The (110) surface of B2PAs (I-42d) (8.2 Å film) was studied in TASK, where its calculated energy gap equals 0.99 eV.
The (10-10) surface of Cu3Zn (P63/mmc) (8.8 Å thick film) was studied in GGA-PBEsol, where its calculated energy gap equals 0.00 eV.
Within HSE, the (001) surface of lithium peroxide (Pnma) (6.2 Å thick film) is found to have a calculated energy gap of 3.92 eV. Measurements on bulk LiO (P63/mmc) find an optical gap of 3.0 eV (powder, 295 K, UV/Vis diffuse reflectance).
The (100) surface of BaZn2AlGe (I4mm) (6.7 Å thick film) was studied in HISS+SOC, where its calculated energy gap equals 0.00 eV.
ordered Sr0.5Ca0.5LaAgTe3 (Pm) was studied in r2SCANh, where its calculated energy gap equals 1.57 eV.
The (001) surface of IrSbP (P21/c) (5.8 Å thick film) was studied in TASK, where its calculated energy gap equals 0.00 eV.
Within HSEsol, the (010) surface of LiPoO2Br (P21/m) (4.1 Å thick film) is found to have a calculated energy gap of 3.81 eV.
Within rVV10, a 2D sheet of germanium phosphide (R3m) (thickness of 2 layers) is found to have a calculated energy gap of 0.48 eV. In experiments on bulk GeP (C2/m), the band gap is 0.9 eV.